Simulation summary

compound & symmetry & system & method & remark & result & experimental value \\
\hline
Ga7P5Sb2 & R3m & on the lattice of In7P5Sb2 & PET-MAD-S 1.6 (machine-learned potential) & without LO-TO splitting & highest optical phonon frequency at Γ 302 cm-1 & - \\
monoclinic TlSbCl6 & C2/m & - & PBEsol & doubtful & effective mass of electrons 1.34 m0 & - \\
cubic Mo2NiGa & F-43m & - & r²SCAN-L & - & mean atomic volume 14 A^3/atom & - \\
tetragonal BaZrO3 & I4/mcm & - & r²SCAN+D3(BJ)-ATM & - & calculated band gap 3.8 eV & BaZrO3 (Pm-3m): band gap 5.1 eV (powder, UV-vis diffuse reflectance) \\
cubic ZrNiCuAl & F-43m & +1.5% biaxial strain in the (001) plane & HSE06 & - & calculated band gap 0.0 eV & - \\
orthorhombic Sr3GeO & Imma & - & HSE06 & - & mean atomic volume 26 A^3/atom & Sr3GeO (Pnma): volume 25.73 Å³/atom (diffraction) \\
cubic TiFeCoSi & F-43m & +1.5% biaxial strain in the (001) plane & HSE06 & - & near-Fermi-level density of states (DOS, window half-width ≈ 0.2 eV) 0.170 states/eV per atom; spin polarization near EF 99.99 %; max. atomic spin moment ms 0.957 μ_B & - \\
orthorhombic RbAgO2 & Pmmm & - & HSE06 & - & formation energy -0.5 eV atom⁻¹ & - \\